Computed values

CsPbSF (Pmn21) was studied in HSE06 hybrid DFT, where its calculated Eg (direct) equals 2.30 eV. Within HSE06 hybrid DFT, cubic CaSiO₃ perovskite (Pm-3m, cubic) is found to have a calculated Eg (direct) of 6.98 eV, a ρ of 4.25 g cm⁻³ and an E_hull (compound itself excluded from the hull) of 226 meV/atom. Experimentally, it has a density of 4.23 g/cm³ (perovskite, 298 K). ScTaO₄ (C2/m, monoclinic) was studied in HSE06 hybrid DFT, where its calculated Eg (direct) equals 5.83 eV. Within HSE06 hybrid DFT, CaSn₂Ge₃Te₆ (Pm, monoclinic) is found to have a calculated Eg (direct) of 1.16 eV. Within HSE06 hybrid DFT, Hg₂TaOF₅ (P-1, triclinic) is found to have a calculated Eg (direct) of 4.30 eV. AcAgTe₂ (P-42₁m, tetragonal) was studied in HSE06 hybrid DFT, where its calculated Eg (direct) equals 1.82 eV. alpha-LiIO₃ was studied in HSE06 hybrid DFT, where its calculated Eg (direct) equals 5.33 eV. Na₂ZnTiSe₄ (I-4, tetragonal) was studied in r2SCAN+rVV10, where its calculated Eg (direct) equals 2.05 eV. Within HSE06 hybrid DFT, KCuH2 (I4/mcm) is found to have a calculated Eg (direct) of 2.81 eV. Sn₃F₈ (P2₁/c, monoclinic) was studied in HSE06 hybrid DFT, where its calculated Eg (direct) equals 4.65 eV. Within HSE06 hybrid DFT, SmTaO₄ (P2₁/c, monoclinic) (remark: 4f levels left out) is found to have a calculated Eg (direct) of 5.44 eV. As measured, SmTaO4 (C2/c) has an optical gap of 3.68 eV (diffuse reflectance). Within HSE06 hybrid DFT, Ca3WO6 (P21/c) is found to have a calculated Eg (direct) of 4.98 eV, a calculated band gap with SOC of 4.70 eV, a ρ of 5.17 g cm⁻³ and an E_hull (compound itself excluded from the hull) of 21 meV/atom. Experimentally, it has a band gap of 3.6 eV (powder, diffuse reflectance). Within HSE06 hybrid DFT, RbCu₂TaS₄ (Pma2, orthorhombic) is found to have a calculated Eg (direct) of 3.24 eV. NaOCN (R3m, rhombohedral) was studied in PBE0, where its calculated Eg (direct) equals 6.88 eV and its ρ equals 1.87 g cm⁻³. As measured, NaOCN (R3m) has a density of 1.937 g/cm³ (F5_1 type). LiAgTe (Pnma, orthorhombic) was studied in HSE06 hybrid DFT, where its calculated Eg (direct) equals 1.34 eV. Within HSE06 hybrid DFT, CaB2C2 (Pbcn) is found to have a calculated Eg (direct) of 0.77 eV. Within HSE06 hybrid DFT, B₂CN₂ (Cm, monoclinic) is found to have a calculated Eg (direct) of 2.14 eV. GaSnO(BO₃) (Pnma, orthorhombic) was studied in HSE06 hybrid DFT, where its calculated Eg (direct) equals 3.94 eV. Within HSE06 hybrid DFT, MgThS3 (Cmcm) is found to have a calculated Eg (direct) of 2.30 eV and a ρ of 5.52 g cm⁻³. Within HSE06 hybrid DFT, KCrSnSe₄ (Pm, monoclinic) is found to have a calculated Eg (direct) of 1.56 eV. RbIBr2 (R-3m) was studied in r2SCAN+rVV10, where its calculated Eg (direct) equals 2.28 eV. Sr₂CuSbI₂ (R3m, rhombohedral) was studied in HSE06 hybrid DFT, where its calculated Eg (direct) equals 2.04 eV. Na4ZnTeO6 (C2) was studied in HSE06 hybrid DFT, where its calculated Eg (direct) equals 4.16 eV, its ρ equals 4.56 g cm⁻³ and its E_hull (compound itself excluded from the hull) equals -5 meV/atom. Within HSE06 hybrid DFT, CsRbPtC₂ (P3m1, trigonal) is found to have a calculated Eg (direct) of 1.93 eV.